First-principles data

formula & space group & system & measured & theory & remark & result \\
\hline
MgMn4Se2Te3 & I-4m2 & - & - & HSE06 & - & net magnetic moment μ 2.0 μB per atom \\
B5N2PAs2 & R3m & - & - & HSE06 & - & atomic volume 10 Å^3/atom \\
ordered CaPd2Si0.5Ge0.5As & Amm2 & - & - & r²SCAN & - & ΔEf -0.8 eV atom⁻¹ \\
ordered Cd0.5Zn0.5S0.625Se0.375 & P3m1 & - & - & r²SCAN & - & lowest optical phonon frequency at Γ (imaginary shown as negative) 19.79 cm-1; direction-averaged lattice contribution to the thermal conductivity at 300 K 3.745 W/m-K; κL perpendicular to c at 300 K 4.143 W/m-K; isotopically pure lattice thermal conductivity κ_pure at 300 K, averaged over x, y and z 3.838 W/m-K \\
TiNiP & P-6m2 & - & - & r²SCAN & - & ΔEf -1.0 eV atom⁻¹ \\
YAlSi & P4/nmm & - & - & PET-OMat-S (machine-learned potential) & - & ΔEf -0.5 eV atom⁻¹ \\
TiVS2Te2 & P-6m2 & - & - & HSE06 & - & calculated band gap 0.0 eV \\
chalcopyrite CdSiP2 & - & +3.6% uniaxial deformation along [110] & - & LDA & - & elastic strain energy 8.447 meV per atom; stress along the uniaxial loading direction (positive for tension) 3.592 GPa \\
CdAg3 & P-6m2 & - & - & MS-PBEl & - & ΔEf 0.0 eV atom⁻¹ \\
YCu2GeAs & I4mm & - & - & MACE-MPA-0 (machine-learned potential) & without LO-TO splitting & highest phonon wavenumber at q = 0 (without LO–TO splitting) 238 cm-1 \\
La3LuO6 & P3m1 & +2.4% uniaxial deformation along [0001] & - & PET-OMat-S (machine-learned potential) & - & elastic strain energy 2.443 meV per atom; stress along the uniaxial loading direction (positive for tension) 2.150 GPa \\
TiAs2O6Br2 & P-3 & - & - & SCAN+rVV10 & - & CBM effective mass 0.95 mₑ \\
BSF & R3m & constrained to the BSeF lattice & - & ωB97X & - & calculated band gap 9.8 eV \\
AlNiP & P4/nmm & - & - & PBEsol & - & single-crystal elastic constant C33 292.6 GPa; single-crystal elastic constant C44 59.08 GPa; isotropically averaged Drude plasma energy 2.212 eV; Drude plasma frequency for light polarized in the basal plane 2.269 eV; c-axis Drude plasma frequency 2.095 eV; ⟨ρλ⟩ (orientational average) 48.58 10⁻¹⁶ Ω m² \\
wurtzite CdTe & P6_3mc & - & CdTe (F-43m): volume 34.01 Å³/atom (diffraction) & Stillinger-Weber (force field) & - & atomic volume 34 Å^3/atom \\
HfSiO4 & I4_1/amd & external pressure of 15 GPa & HfSiO4 (I41/amd) at ambient pressure: highest zone-centre phonon 1018 cm⁻¹ (Raman spectroscopy) & PBEsol & without LO-TO splitting & highest phonon wavenumber at q = 0 (without LO–TO splitting) 1098 cm-1 \\